compound, space group, case, functional, result, experiment
B2 YTl, -, -, GGA-PBEsol, elastic constant C44 37.78 GPa; Poisson's ratio (Hill average) 0.355, -
fcc Pd, -, -, GGA-PBEsol, elastic constant C44 77.67 GPa; Poisson's ratio (Hill average) 0.380; longitudinal speed of sound in a polycrystal 4.796 km/s; transverse speed of sound in a polycrystal 2.113 km/s; elastic Debye temperature 290.6 K, "C44 71.37 GPa (single crystal, 293 K, ultrasonic), Poisson's ratio 0.39 (296 K, annealed), longitudinal speed of sound 4.64 km/s (cubic, 0 K), transverse speed of sound 1900 m/s, or 1.9 km/s (fcc), Debye temperature 275 K (fcc, calorimetric, approximate)"
L12 TaRh3, Pm-3m, -, GGA-PBEsol, elastic constant C44 210.0 GPa; Poisson's ratio (Hill average) 0.256; longitudinal speed of sound in a polycrystal 6.051 km/s; transverse speed of sound in a polycrystal 3.466 km/s; elastic Debye temperature 473.1 K, -
HfSnTe4, I-4, -, GGA-PBEsol, elastic constant C44 9.35 GPa; Poisson's ratio (Hill average) 0.309; longitudinal speed of sound in a polycrystal 1.948 km/s; transverse speed of sound in a polycrystal 1.024 km/s; elastic Debye temperature 103.2 K, -
Cu, Fm-3m, -, GGA-PBEsol, elastic constant C44 91.71 GPa; Poisson's ratio (Hill average) 0.341; longitudinal speed of sound in a polycrystal 5.111 km/s; transverse speed of sound in a polycrystal 2.511 km/s; elastic Debye temperature 373.5 K, "C44 75.4 GPa (fcc), Poisson's ratio 0.35 (annealed), longitudinal speed of sound 5.01 km/s (298 K), transverse speed of sound 2325 m/s, or 2.325 km/s (298 K, annealed), Debye temperature 315 K (3-layer polytype, calorimetric, Debye curve matched to heat capacity at half of 3R)"
chalcopyrite LiInTe2, -, -, PET-OMAD-S (machine-learned potential), elastic constant C44 16.00 GPa; highest zone-centre vibration of the computed cell 330.6 cm⁻¹; Poisson's ratio (Hill average) 0.307; longitudinal speed of sound in a polycrystal 2.974 km/s; transverse speed of sound in a polycrystal 1.571 km/s; elastic Debye temperature 164.0 K, -
hexagonal-diamond Ge, -, at 3 GPa, PET-OMAD-S (machine-learned potential), elastic constant C44 36.10 GPa; Poisson's ratio (Hill average) 0.273; longitudinal speed of sound in a polycrystal 4.955 km/s; transverse speed of sound in a polycrystal 2.770 km/s; elastic Debye temperature 328.3 K, "Ge (Fd-3m) at ambient pressure: longitudinal speed of sound 5.41 km/s; Ge (cubic, Fd-3m) at ambient pressure: Poisson's ratio 0.278, transverse speed of sound 3.207 km/s (0 K); Ge (phase not stated) at ambient pressure: Debye temperature 373 K (calorimetric, crystalline)"
AlB2-type LuB2, -, -, PET-OMAD-S (machine-learned potential), elastic constant C44 148.6 GPa; Poisson's ratio (Hill average) 0.197; longitudinal speed of sound in a polycrystal 5.997 km/s; transverse speed of sound in a polycrystal 3.683 km/s; elastic Debye temperature 545.5 K, -
ε-TiH2, -, at 3 GPa, PET-OMAD-S (machine-learned potential), elastic constant C44 27.44 GPa; Poisson's ratio (Hill average) 0.435; longitudinal speed of sound in a polycrystal 6.824 km/s; transverse speed of sound in a polycrystal 2.315 km/s; elastic Debye temperature 413.4 K, -
TiSiC2, R3m, -, PET-OMat-S (machine-learned potential), elastic constant C44 30.06 GPa; Poisson's ratio (Hill average) 0.329, -
B2 YAg, -, -, GGA-PBEsol, elastic constant C44 38.43 GPa; Poisson's ratio (Hill average) 0.310; longitudinal speed of sound in a polycrystal 4.102 km/s; transverse speed of sound in a polycrystal 2.151 km/s; elastic Debye temperature 251.7 K, "C44 37.2 GPa (300 K, experiment quoted from Morris et al. 2004)"
beta′-CdAg, -, -, LAK, elastic constant C44 40.45 GPa; Poisson's ratio (Hill average) 0.375, -